First-principles data

We ran LDA on PbZnTe₂ (P4/mmm) and found that its density of states within about 0.2 eV of the Fermi level is 0.312 states/eV per atom and its mean Fermi velocity is 5.525 10⁵ m/s.
We ran PBEsol on NiTa (Pnma) and found that its density of states within about 0.2 eV of the Fermi level is 0.795 states/eV per atom, its shear modulus (Hill average) is 69.31 GPa, its Young's modulus (Hill average) is 189.1 GPa, its Poisson's ratio (Hill average) is 0.364, its longitudinal speed of sound in a polycrystal is 4.804 km/s and its transverse speed of sound in a polycrystal is 2.220 km/s.
When YCsS₂ (R-3m) is calculated with PBEsol, the volume is 28.0 Å³/atom.
When SnPb₂O₄ (Pnma) is calculated with r2SCAN, the computed smallest direct gap is 2.597 eV.
When Fe₁₅Pt (Pm-3m) (under uniaxial strain of +1% in the [001] direction, other dimensions fixed) is calculated with PBEsol, the net moment is 2.24 μB/atom.
When KAg3CdC6N6 (P312) (+0.5% biaxial strain in the (0001) plane) is calculated with MS1, the mean electron mass is 0.62 m_e.
When Pt₂Co₂Ir (P4/n) is calculated with PBEsol, the density of states within about 0.4 eV of the Fermi level is 1.282 states/eV per atom, the spin polarisation near the Fermi level is -13.84 % and the largest spin moment on one atom is 1.620 μB.
We ran BLYP on H₄MnAs₃NS₆ (R3) (ε_biax = +2.25% in the (0001) plane, all other strains zero) and found that its largest spin moment on one atom is 4.475 μB.
Experiment gives WCa3O6 (P21/c) a volume of 12.91 Å³/atom (diffraction). We ran SevenNet-0 (machine-learned potential) on double perovskite WCa₃O₆ and found that its volume is 13.4 Å³/atom.
We ran r2SCAN on AlPtMg₂ (P6₃/mmc) and found that its lattice constant a is 4.368 Å, its lattice constant c is 8.562 Å, its density is 6.353 g/cm³ and its mean distance to the nearest neighbour is 2.679 Å.
When AlB2-type PuB₂ is calculated with PBEsol (remark: not the ground state), the computed band gap is 0.00 eV.
When GaAgMg₂Te₃Se (Cc) is calculated with AM05 (remark: doubtful: it includes the strain energy of another functional's geometry), the energy relative to the Cm order with 67% unlike pairs is 14.53 meV/atom.
We ran SevenNet-l3i5 (machine-learned potential) on CuIrO₄ (Cmmm) and found that its lowest optical phonon at the zone centre (negative if imaginary) is 67.60 cm⁻¹.
When Al₄Nb (I4/m) is calculated with HSE06, the energy of formation is -0.28 eV/atom.
When Co3PtNi2 (P2/m) is calculated with HSE06 (remark: doubtful: the cell isn't fully relaxed), the volume is 12.6 Å³/atom.
We ran MACE-MPA-0 (machine-learned potential) on Pt₃Fe₃Nb₂ (Pmmm) and found that its energy of formation is -0.37 eV/atom.
We ran HSE06 on SnZnCu₂O₄ (P1) and found that its energy relative to the C2/m order is 19.70 meV/atom.
We ran r2SCAN on Pb₄SSe₂Te (P4mm) and found that its mean electron mass is 0.64 m_e.
When Lu2NiIrAl4 (Amm2) is calculated with LAK, the density of states within about 0.2 eV of the Fermi level is 0.458 states/eV per atom.
We ran PBEsol on Co₃WSi₅ (I-4m2) and found that its density of states within about 0.2 eV of the Fermi level is 0.279 states/eV per atom.
We ran r2SCAN on Ag₆Ni (R-3m) (same cell size and shape as PdAg₆) and found that its computed band gap is 0.00 eV.
Measurements on SbO2IF8 (P21/c) at ambient pressure find a volume of 14.60 Å³/atom (diffraction). When SbO2IF8 (P21/c) (at 4 GPa) is calculated with r2SCAN+D3(BJ)-ATM, the volume is 11.9 Å³/atom.
In experiments on Ar (Fm-3m), the electron mass is 0.45 m_e (solid, from Wannier series of CH3I impurity, impurity exciton spectra). When face-centered cubic Ar is calculated with LDA, the mean electron mass is 0.50 m_e.
When SiBi₄Te₇ (P-3m1) (-0.75% equibiaxial strain in (0001)) is calculated with r2SCAN+rVV10, the lattice constant a is 4.308 Å, the lattice constant c is 24.64 Å, the density is 7.367 g/cm³, the mean distance to the nearest neighbour is 3.039 Å, the shortest distance from Bi to its first shell of neighbours is 3.048 Å and the longest distance from Bi to its first shell of neighbours is 3.268 Å.
We ran GLLB-SC on CdBa₂Sb₂ (Cmc2₁) and found that its computed band gap is 1.07 eV.
When AuPdV₂ (P4/mmm) is calculated with HSE06, the energy of formation is -0.08 eV/atom.
We ran sX-LDA on Y₂NdO₄Cl (P4/mmm) and found that its computed band gap is 2.47 eV.
We ran SevenNet-l3i5 (machine-learned potential) on Au₅MgP (P4/mmm) (remark: without LO-TO splitting) and found that its top optical phonon is 243 cm-1.
When Cu₅MnSb (P4/mmm) is calculated with SevenNet-l3i5 (machine-learned potential), the bulk modulus is 84 GPa.
We ran LDA on an ultrathin sheet of Sn₂SeTe (isotropic in-plane strain of -2.4%) and found that its computed band gap is 0.00 eV.
When Al₂In₃B₃P₈ (P222) (+1% equibiaxial strain in (010)) is calculated with PBEsol, the hole mass (harmonic mean over directions) is 0.246 m_e, the energy relative to the unstrained cell is 1.654 meV/atom and the mean in-plane stress, positive in tension is 1.472 GPa.
When Al₂Ga₂SbAs₃ (P3m1) is calculated with HISS, the computed smallest direct gap is 1.046 eV.